DFT results

monoclinic Br2CaO6 (C2/c) by SevenNet-0 (machine-learned potential) → mean atomic volume 15.9 Å³/atom
Ag2NiAu (P4/mmm) by DFT-LDA → mean atomic volume 14.6 Å³/atom
C7H12Cl6N6O6 (C2), at 2 GPa by r²SCAN+D4 → mean atomic volume 10.6 Å³/atom [experiment: C7H12Cl6N6O6 (C2) at ambient pressure: volume 12.30 Å³/atom (295 K, diffraction)]
tetragonal BrOSb (P4/nmm) by vdW-DF2 → mean atomic volume 22.5 Å³/atom
CO2-III (Cmce), at 2 GPa by rVV10 → mean atomic volume 12.2 Å³/atom [experiment: CO2 (Pa-3) at ambient pressure: volume 14.82 Å³/atom (150 K, diffraction)]
monoclinic AsGdO2S (Cm) by DFT (PBEsol) → mean atomic volume 17.1 Å³/atom
B4 MgS by DFT-LDA → mean atomic volume 21.9 Å³/atom [experiment: MgS (Fm-3m): volume 17.61 Å³/atom (diffraction)]
C28H30O2S2 (P-1), at 1 GPa by PET-MAD-S 1.6+D3(BJ) (machine-learned potential) → mean atomic volume 8.7 Å³/atom [experiment: C28H30O2S2 (P-1) at ambient pressure: volume 9.95 Å³/atom (293 K, diffraction)]
tetragonal Co6MoTi (P4/mmm), P4/mmm order with 67% unlike pairs by DFT (r2SCAN) → mean atomic volume 11.1 Å³/atom
tetragonal HfSc2Zn3 (P4/mmm) by HSEsol → mean atomic volume 17.9 Å³/atom
tetragonal Br6Cs2HgPd (I4/mmm), -3% uniaxial strain along [100] by DFT (PBEsol) → mean atomic volume 32.5 Å³/atom
monoclinic Cl6MgZn2 (C2/m), -2.25% biaxial strain in the (001) plane by r²SCAN+rVV10 → mean atomic volume 20.9 Å³/atom
orthorhombic BPt (Cmcm) by DFT (PBEsol) → mean atomic volume 10.6 Å³/atom [experiment: BPt (P63/mmc): volume 9.91 Å³/atom (diffraction)]
orthorhombic InPS3 (Immm) by DFT (PBEsol) → mean atomic volume 22.6 Å³/atom
tetragonal Pt3Sc4Zn (P4/mmm), +0.8% biaxial strain in the (001) plane by SG4 → mean atomic volume 17.6 Å³/atom
trigonal Br3Cs2I3Mo (P-3m1) by DFT (r2SCAN) → mean atomic volume 39.4 Å³/atom